Calculated properties

We ran DFT-r2SCAN on zincblende CdO and found that its bulk elastic modulus is 108 GPa. Experiment gives CdO (Fm-3m) a bulk modulus of 140 GPa.

We ran PET-OMat-S (machine-learned potential) on Ge3Si7 (space group I-4m2) and found that its bulk elastic modulus is 77 GPa.

We ran PET-MAD-S 1.6 (machine-learned potential) on In3GaNSb3 (space group Amm2) and found that its bulk elastic modulus is 54 GPa.

We ran DFT (LDA) on Mg2Ni intermetallic (space group I4/mcm) and found that its bulk elastic modulus is 72 GPa.

When PdIrSi (palladium iridium silicide) (space group P-62m) is calculated with PET-OMat-S (machine-learned potential), the bulk elastic modulus is 211 GPa.

When TiIrSi2 (titanium iridium silicide) (space group Pmmm) is calculated with PET-OMat-S (machine-learned potential), the bulk elastic modulus is 176 GPa.

When WS2 (tungsten sulfide) (space group P-3m1) is calculated with DFT (LDA), the bulk elastic modulus is 66 GPa. When WS2 (P63/mmc) is measured, the bulk modulus is 61 GPa.

We ran SevenNet-l3i5 (machine-learned potential) on HfZrTi2Si4 (hafnium zirconium titanium silicide) (space group Pm) and found that its bulk elastic modulus is 145 GPa.

We ran rigid-ion Morse (force field) on Mg2Zn5O7 (magnesium zinc oxide) (space group R3m) and found that its bulk elastic modulus is 142 GPa.

When Ti2Ta2Ru5Al intermetallic (space group Amm2) is calculated with MACE-MPA-0 (machine-learned potential), the bulk elastic modulus is 245 GPa.

We ran rigid-ion Morse (force field) on Sr2ZrSnO6 (strontium zirconium tin oxide) (space group Amm2) (remark: doubtful) and found that its bulk elastic modulus is 168 GPa.

We ran PBE+D4 on BAlAsBi (space group P3m1) and found that its bulk elastic modulus is 72 GPa.

When W2IrPt (space group Pmm2) is calculated with PET-MAD-S 1.6 (machine-learned potential), the bulk elastic modulus is 275 GPa.

When Al5P4As (space group R3m) is calculated with GFN1-xTB (tight binding), the bulk elastic modulus is 69 GPa.

When InBSb2 (space group R3m) is calculated with PET-OMat-S (machine-learned potential), the bulk elastic modulus is 47 GPa.

When SiGe (space group R-3m) (on the lattice of SiSn) is calculated with optB88-vdW, the bulk elastic modulus is 15 GPa.

When Al4P3N (space group P-43m) is calculated with DFT-r2SCAN, the bulk elastic modulus is 109 GPa.

We ran SevenNet-0 (machine-learned potential) on Fe2IrNi3B6 (iron iridium nickel boride) (space group Amm2) (remark: doubtful: it relaxed to a cell whose proportions differ from the given one's by over 8%) and found that its bulk elastic modulus is 249 GPa.

We ran DFT-PBEsol on ZnSiN2 (space group P3m1) and found that its bulk elastic modulus is 184 GPa.

We ran PBE+D3(BJ) on InS (indium sulfide) (space group P63/mmc) and found that its bulk elastic modulus is 30 GPa.

When Li2VInO4 (lithium vanadium indium oxide) (space group P2/m) is calculated with SevenNet-0 (machine-learned potential), the bulk elastic modulus is 99 GPa.

We ran DFT (LDA) on L12 Pt3Zn (space group Pm-3m) and found that its bulk elastic modulus is 263 GPa.

We ran rigid-ion Morse (force field) on BaSrTiSnO6 (space group P4/nmm) and found that its bulk elastic modulus is 160 GPa.

When CdTe (cadmium telluride) is calculated with MACE-MPA-0 (machine-learned potential), the bulk elastic modulus is 33 GPa. Measurements on it find a bulk modulus of 42.4 GPa.